DFT results

HfTi3Ni4Sn4 in P-43m by PBEsol → formation energy -0.61 eV per atom
rock-salt NaBr in Fm-3m, at 4 GPa by PET-OMAD-S (machine-learned potential) → shear modulus (Hill average) 16.81 GPa, Young's modulus (Hill average) 43.95 GPa, elastic constant C11 85.68 GPa, elastic constant C12 14.27 GPa, elastic constant C44 9.60 GPa, Poisson's ratio (Hill average) 0.308 [experiment: NaBr (Fm-3m) at ambient pressure: C11 39.7 GPa (300 K); NaBr (cubic, Fm-3m) at ambient pressure: shear modulus 11 GPa (293 K, polycrystal average from single-crystal data), Young's modulus 28 GPa (293 K, polycrystalline average calculated from single-crystal elastic data), Poisson's ratio 0.26 (polycrystal, 293 K); NaBr (rock-salt, Fm-3m) at ambient pressure: C12 9.7 GPa (single crystal, 293 K), C44 9.7 GPa (single crystal, 293 K)]
rock-salt PbSe in Fm-3m, -1.6% (001) biaxial strain by HSEsol → calculated smallest direct gap 0.497 eV [experiment: unstrained PbSe (rocksalt, Fm-3m): smallest direct gap 0.29 eV (300 K)]
orthorhombic CaCl2 in Pnnm by PBEsol (remark: doubtful) → mean linear thermal expansion coefficient at 300 K 25.03 10⁻⁶/K [experiment: linear thermal expansion coefficient 22.3 10⁻⁶/K (300 to 463 K)]
zinc-blende BAs, at a pressure of 3 GPa by GW (G0W0@PBEsol) → calculated smallest direct gap 4.133 eV [experiment: BAs (F-43m) at ambient pressure: smallest direct gap 4.12 eV (298 K, ellipsometry)]
GaP, +1.5% (001) biaxial strain by GW (G0W0@PBEsol) → calculated smallest direct gap 2.475 eV [experiment: unstrained GaP (F-43m): smallest direct gap 2.77 eV (298 K, spectroscopic ellipsometry)]
MgO, -3.6% (111) biaxial strain by LAK → volume 8.7 Å³ per atom [experiment: unstrained MgO (Fm-3m): volume 9.35 Å³/atom (300 K, diffraction)]
LaY3S4 in Pm-3m by PBEsol → volume 21.5 Å³ per atom
TiIrAl in I4mm by PBEsol → bulk modulus 177 GPa
defect chalcopyrite CdGa2S4 by r2SCAN → calculated smallest direct gap 2.818 eV [experiment: smallest direct gap 3.25 eV (thiogallate, 300 K, forbidden transition, optical)]
AlAs, uniaxial strain ε = +0.8% along [001] by GFN1-xTB (tight binding) → volume 21.7 Å³ per atom [experiment: unstrained AlAs (F-43m): volume 22.67 Å³/atom (diffraction)]
LaVBN in P4/nmm by PBE → calculated band gap 0.00 eV
Sc3PbS4 in Pm-3m by LDA → bulk modulus 97 GPa
hexagonal La2O3 in P-3m1 by PET-OMAD-S (machine-learned potential) (remark: doubtful: it relaxed to a cell whose proportions differ from the given one's by over 8%) → elastic constant C44 79.45 GPa, Poisson's ratio (Hill average) 0.238, longitudinal speed of sound in a polycrystal 6.333 km/s, transverse speed of sound in a polycrystal 3.711 km/s, elastic Debye temperature 487.7 K [experiment: Debye temperature 433 K]
NaInSe2 in R-3m, +3.6% biaxial strain in the (0001) plane by PBEsol on HSE06 bands + spin-orbit coupling → electron mobility at 300 K (mean over directions) 345.6 cm²/(V s), electron mobility at 300 K (in the strained plane, on average) 371.6 cm²/(V s), electron mobility at 300 K (normal to the strained plane) 293.7 cm²/(V s)
TiNbCu2 in Pmmm by PBEsol → density of states within about 0.2 eV of the Fermi level 0.909 states/eV per atom, mean Fermi velocity 3.939 10⁵ m/s, shear modulus (Hill average) 53.48 GPa, Young's modulus (Hill average) 144.4 GPa, Drude plasma energy (mean over directions) 6.179 eV, resistivity times mean free path, ρλ (mean over directions) 6.684 10⁻¹⁶ Ω m²